Computed values

CuIrHfSc in F-43m, (110) facet, 4.5 Å film by vdW-DF-cx (remark: doubtful: it includes the strain energy of another functional's geometry) → surface energy σ 1.94 J/m2
YAcCs2Te4 in Imm2 by MACE-MPA-0 (machine-learned potential) → G_H 14.08 GPa, E_VRH 35.44 GPa, highest phonon frequency at q = 0 for the cell used in the calculation 161.0 cm⁻¹, energy relative to the composition-weighted average of CsAcTe2 and CsYTe2 in their P63/mmc forms 14.21 meV/atom, polycrystalline Poisson's ratio ν (Hill average) 0.259, v_L (polycrystal) 2.881 km/s
GaNaO2 in I-42d, (110) facet, 5.5 Å film by HSE → mean nearest-neighbor separation 1.893 Å, z_max − z_min of the slab's atomic positions 4.067 Å, minimum atomic pair distance r_min 1.723 Å
CaFAt, Lu substituting for Ca in a sheet, 1 in 8 by GAM (remark: doubtful: the moment doesn't fit the electron count, so bands are partly filled on this k-mesh) → net spin magnetic moment per cell 0.778 Bohr magnetons, maximum local spin moment 0.334 Bohr magnetons
V6CrRu5 in Immm by vdW-DF3-opt2 → theoretical band-gap energy 0.00 eV
PdBaSi3 in I4mm, (100) facet, 6.6 Å film by GGA-PBEsol → surface energy σ 0.95 J/m2
Mg10SeSTe8 in C222 by r²SCAN → electron band mass 0.26 m_e
AgAuSb in F-43m by PET-MAD-S 1.6 (machine-learned potential) → mean atomic volume 22.5 Å³/atom
Sn2InNi3 in P6/mmm, neutral indium vacancy, 36-atom cell, from the pure elements by r²SCAN → E_form 2.42 eV
AlGa3As2Sb2 in Cm, (010) facet, 10.5 Å film by GGA-PBEsol → E_vac − E_CBM 4.29 eV
Sn5PbSe8 in C2/m by rVV10 → D(E) averaged from about 0.4 eV below to about 0.4 eV above E_F 0.505 states/eV per atom
α-Pt3Nb by r²SCAN → a-axis length 4.592 Å, b 5.573 Å, unit-cell edge length c 4.896 Å, calculated density 17.97 g/cm^3, mean nearest-neighbor separation 2.780 Å, mean nearest-neighbour (NN) distance of platinum for a coordination number of 12 2.810 Å [lab value: a = 4.564, b = 5.534 Å (cell quoted from ICSD 645212, on the paper's own axes)]
CsC in Pnma, (010) facet, 7.4 Å film by vdW-DF2 (remark: doubtful: it includes the strain energy of another functional's geometry) → surface energy σ 0.30 J/m2
Ag3Al5 in Cm, (010) surface, 5.8 Å film by GGA-PBEsol → surface energy σ 1.07 J/m2
Mo5V3N8 in P-3m1, neutral molybdenum vacancy (site 3 of 3), 32-atom cell, from the pure elements by GAM (remark: doubtful: it includes the strain energy of another functional's geometry) → E_form 0.10 eV
InCrSe3 in Cmc2_1 by HSE → magnetic moment per atom 0.60 μB/atom
CaO4Cl2, neutral Cl vacancy in a sheet, 28-atom cell, from the pure elements by optB88-vdW → E_form 0.78 eV
SnGe11 in R3, neutral tin vacancy, 48-atom cell by GFN1-xTB (tight binding) → D(E) averaged from about 0.4 eV below to about 0.4 eV above E_F 0.240 states/eV per atom
PtNiSi4 in P4/mmm by SCAN → mean atomic volume 14.3 Å³/atom
VOF3 in Cmc2_1, freestanding sheet, 1 layer by HSE06+D3 → mean nearest-neighbor separation 1.675 Å, thickness excluding van der Waals radii 3.268 Å, a-axis length 5.473 Å, b 5.701 Å
IrPdGe in P4/nmm, (100) surface, 3.8 Å film by WC → work function 5.06 eV
Zn2RuHf3 in P4/mmm, (110) facet, 9.1 Å film by r²SCAN+SOC (remark: doubtful: it includes the strain energy of another functional's geometry) → surface energy σ 1.96 J/m2
AgYS2 in C2 by r²SCAN+D3(BJ)-ATM → electron band mass 0.50 m_e
VW3S4Se4 in P3m1, neutral selenium-on-sulfur antisite defect (site 3 of 4), 36-atom cell by HSE06+D3(BJ) → D(E) averaged from about 0.4 eV below to about 0.4 eV above E_F 0.040 states/eV per atom, spin polarization near the Fermi level 21.33 %, net spin magnetic moment per cell 3.017 Bohr magnetons, maximum local spin moment 1.127 Bohr magnetons
YPt3P in I4mm, (100) surface, 4.0 Å film by MS1 → work function 3.94 eV
AgScSe2 in P2_12_12_1 by HSE → mean atomic volume 22.4 Å³/atom
W4Ti in I4/m, (110) facet, 5.0 Å film by r²SCAN+rVV10 → work function 4.24 eV
Ni2Co2Fe in I4mm, (110) facet, 3.5 Å film by r²SCAN → D(E) averaged from about 0.2 eV below to about 0.2 eV above E_F 0.884 states/eV per atom, spin polarization near the Fermi level -68.01 %, maximum local spin moment 3.277 Bohr magnetons
Al2NiLu in Cmcm by vdW-DF-cx → theoretical band-gap energy 0.00 eV
SiSn in I-4m2, gallium incorporated on the tin sublattice (next to 4 Sn), 1 in 25 by GGA-PBEsol → D(E) averaged from about 0.4 eV below to about 0.4 eV above E_F 0.132 states/eV per atom
GaInHf4N2 in P-6m2, (11-20) facet, 8.0 Å film by r²SCAN (remark: doubtful) → D(E) averaged from about 0.2 eV below to about 0.2 eV above E_F 0.486 states/eV per atom
RuScBa2O6 in Fm-3m, rubidium incorporated on the barium sublattice, 1 in 6 by optPBE-vdW (remark: not the ground state) → D(E) averaged from about 0.4 eV below to about 0.4 eV above E_F 0.337 states/eV per atom, spin polarization near the Fermi level 46.90 %, net spin magnetic moment per cell 7.498 Bohr magnetons, maximum local spin moment 1.636 Bohr magnetons